{"compound": "Cl2Pd3S4", "space_group": "C2/m", "method": "r2SCAN+rVV10", "formation energy [eV atom⁻¹]": -0.47}
{"compound": "As2Sb2ThU", "space_group": "I4/mmm", "method": "r2SCAN+rVV10", "formation energy [eV atom⁻¹]": -0.94}
{"compound": "MnO3Pb", "space_group": "Fd-3m", "method": "r2SCAN+U", "formation energy [eV atom⁻¹]": -1.52}
{"compound": "Br2Cl4Sn3", "space_group": "Amm2", "method": "r2SCAN+rVV10", "formation energy [eV atom⁻¹]": -1.07}
{"compound": "BaFe2O3S", "space_group": "P-31m", "method": "DFT-PBE", "formation energy [eV atom⁻¹]": -1.60}
{"compound": "Fe2NaO3", "space_group": "C2/m", "method": "r2SCAN+U", "formation energy [eV atom⁻¹]": -1.63}
{"compound": "Cl4Cr5S3", "space_group": "P1", "method": "r2SCAN+rVV10", "formation energy [eV atom⁻¹]": -1.14}
{"compound": "Bi2LuMgRh4", "space_group": "R-3m", "method": "DFT-r2SCAN", "formation energy [eV atom⁻¹]": -0.41}
{"compound": "OsSbTe", "space_group": "P21/c", "method": "DFT-PBE", "formation energy [eV atom⁻¹]": -0.06}
{"compound": "C15 PuMn2", "space_group": "Fd-3m", "method": "DFT-PBE", "formation energy [eV atom⁻¹]": 0.10}
{"compound": "SbZr3", "space_group": "Pm-3n", "method": "DFT-PBE", "formation energy [eV atom⁻¹]": -0.42}
{"compound": "AuPb2", "space_group": "Pnma", "method": "DFT-r2SCAN", "formation energy [eV atom⁻¹]": -0.04, "expt.": "AuPb2 (I4/mcm): formation enthalpy -9.601 kJ/mol (298 K, drop solution calorimetry in liquid lead)"}
{"compound": "Mg5Ni3Sb", "space_group": "C222", "system": "NSP calculation", "method": "DFT-r2SCAN", "formation energy [eV atom⁻¹]": -0.20}
{"compound": "As2MgSb2", "space_group": "P2_1/c", "method": "DFT-r2SCAN", "formation energy [eV atom⁻¹]": -0.24}
{"compound": "Cl13P", "space_group": "I-4", "method": "r2SCAN+D4", "formation energy [eV atom⁻¹]": -0.45}
{"compound": "Cl6GaTl3", "space_group": "P2_1/c", "method": "DFT-PBE", "formation energy [eV atom⁻¹]": -1.09}
{"compound": "AlF2H", "space_group": "Ima2", "method": "DFT-r2SCAN", "formation energy [eV atom⁻¹]": -2.56}
{"compound": "CLiMgN5", "space_group": "P2/m", "method": "r2SCAN+rVV10", "formation energy [eV atom⁻¹]": -0.47}
{"compound": "K2GeTeO6", "space_group": "R3", "method": "r2SCANh", "formation energy [eV atom⁻¹]": -1.65}
{"compound": "CuMnP", "space_group": "Pnma", "method": "DFT-r2SCAN", "formation energy [eV atom⁻¹]": -0.38}
{"compound": "BaCoO2", "space_group": "I-42d", "method": "DFT-r2SCAN", "formation energy [eV atom⁻¹]": -1.93}
{"compound": "AgF6Hg2Na", "space_group": "R3", "method": "DFT-r2SCAN", "formation energy [eV atom⁻¹]": -1.76}
{"compound": "CaGe2Ni2", "space_group": "I4/mmm", "method": "DFT-PBEsol", "formation energy [eV atom⁻¹]": -0.59}
{"compound": "BaGa2Se6Si", "space_group": "P1", "method": "DFT-PBE", "formation energy [eV atom⁻¹]": -0.90}
{"compound": "K2U3O9", "space_group": "P4mm", "method": "r2SCAN+U", "formation energy [eV atom⁻¹]": -3.17}
{"compound": "CuNa2Se4Ta", "space_group": "Pma2", "method": "DFT-HSE06", "formation energy [eV atom⁻¹]": -0.95}
{"compound": "Au2Cu3O6", "space_group": "C2", "method": "DFT-r2SCAN", "formation energy [eV atom⁻¹]": -0.46}
{"compound": "Mn2NaP2Rb", "space_group": "P4mm", "method": "DFT-r2SCAN", "formation energy [eV atom⁻¹]": -0.67}
{"compound": "Bi3PtRhSb", "space_group": "C2/m", "method": "DFT-r2SCAN", "formation energy [eV atom⁻¹]": -0.21}
{"compound": "Cs2MnO4", "space_group": "P-1", "method": "r2SCAN+U", "formation energy [eV atom⁻¹]": -1.67}
{"compound": "HfPtGe", "space_group": "Pnma", "method": "DFT-r2SCAN", "formation energy [eV atom⁻¹]": -0.96}
{"compound": "FeO5RbS", "space_group": "Pca2_1", "method": "DFT-r2SCAN", "formation energy [eV atom⁻¹]": -1.75}